Calculated properties

NbGaBr6 (R-3) | TM | calculated lowest direct band-gap energy E_dir 0.482 eV
Li2YO6I (R-3), at 8 GPa | DFT-HSE06 | calculated lowest direct band-gap energy E_dir 5.386 eV
SiC (Imm2, No. 44), at 15 gigapascals | GFN1-xTB (tight binding) | calculated lowest direct band-gap energy E_dir 1.725 eV; vs observed: SiC (3C, F-43m) at ambient pressure: smallest direct gap 6.0 eV (298 K)
K2ZrH6 (P-62m) | DFT-PBEsol | calculated lowest direct band-gap energy E_dir 3.763 eV
alpha-BeCl2 (Ibam) | DD-PBE0 | calculated lowest direct band-gap energy E_dir 9.777 eV
HfZn2O4 (Imma, No. 74) | r2SCAN+rVV10 | calculated lowest direct band-gap energy E_dir 3.156 eV
ordered Ga0.25Al0.75N (C2/m, No. 12), at 4 gigapascals | DD-RSH-CAM | calculated lowest direct band-gap energy E_dir 5.733 eV; vs observed: Ga0.25Al0.75N (alloy, wurtzite, P63mc): band gap 5.25 eV (film, 300 K, deep-UV photoluminescence)
Al2BPAs2 (P3m1, No. 156), at 12 gigapascals | revM11 | calculated lowest direct band-gap energy E_dir 5.948 eV
ZrMo2O8 (P-3m1) | HSE06+D3(BJ) | calculated lowest direct band-gap energy E_dir 4.816 eV
RhNbGe (F-43m, No. 216), uniaxial [110] strain of +1% | DFT-PBEsol | calculated lowest direct band-gap energy E_dir 0.954 eV
Rb2SnBrI3 (Immm), on the lattice of Cs2SnBrI3 | GW (G0W0@HSE06) | calculated lowest direct band-gap energy E_dir 2.209 eV
defect chalcopyrite Ga2CdTe4, same cell size and shape as MgGa2Te4 | DFT-HSE06 | calculated lowest direct band-gap energy E_dir 1.946 eV
h-BN (P6_3/mmc, No. 194), sheared by +4.5% between the [0001] and [1-100] axes | GW (G0W0@HSE06) | calculated lowest direct band-gap energy E_dir 6.845 eV; vs observed: BN (hexagonal (layered), P63/mmc): smallest direct gap 6.42 eV (film, 300 K, photocurrent excitation spectroscopy)
Zn2Cd2CaTe5 (R3m, No. 160), uniaxial [0001] strain of +0.75% | DFT-HSE06 | calculated lowest direct band-gap energy E_dir 1.552 eV | energy difference ΔE with respect to the unstrained lattice 0.351 meV/atom | applied uniaxial stress (σ > 0 for tension) 0.439 GPa
SnTaNbO6 (Cm), +0.5% biaxial strain in the (001) plane | DFT-HSE06 | calculated lowest direct band-gap energy E_dir 3.818 eV | energy difference ΔE with respect to the unstrained lattice 0.503 meV/atom | average in-plane stress (tensile positive) 0.967 GPa
ordered CaS0.5Se0.5 (R-3m, No. 166), uniaxial [0001] strain of -1.5% | DFT-HSE06 | calculated lowest direct band-gap energy E_dir 4.038 eV
Ag2O3 (Fdd2), -2% biaxial strain in the (100) plane | DFT-PBEsol | calculated lowest direct band-gap energy E_dir 0.703 eV
InGa2BP4 (R3m), +1% biaxial strain in the (0001) plane | HISS | calculated lowest direct band-gap energy E_dir 1.220 eV | energy difference ΔE with respect to the unstrained lattice 2.418 meV/atom | average in-plane stress (tensile positive) 2.000 GPa
moganite (SiO2), (010)-plane biaxial strain: +1.5% | optB88-vdW | calculated lowest direct band-gap energy E_dir 5.923 eV; vs observed: unstrained SiO2 (P42/mnm): optical gap 8.75 eV (single crystal, 290 K, optical absorption threshold)
ordered YSc0.5In0.5N2 (Cmmm, No. 65), uniaxial [010] strain of -2% | RS-DDH | calculated lowest direct band-gap energy E_dir 1.546 eV
MgBr2 (I-42d, No. 122), same cell size and shape as MgCl2 | DFT-HSE06 | calculated lowest direct band-gap energy E_dir 5.413 eV; vs observed: unstrained MgBr2 (P-3m1): band gap 8.2 eV
Pb4SSe3 (P4/mmm) | MGGAC | calculated lowest direct band-gap energy E_dir 0.736 eV
CdSbO2F (P21/m), +1% biaxial strain in the (100) plane, other dimensions held | RS-DDH | calculated lowest direct band-gap energy E_dir 3.952 eV
SnCaNa2STe3 (Cm, No. 8), under biaxial strain of +3% in the (100) plane, other dimensions fixed | DFT-HSE06 | calculated lowest direct band-gap energy E_dir 1.820 eV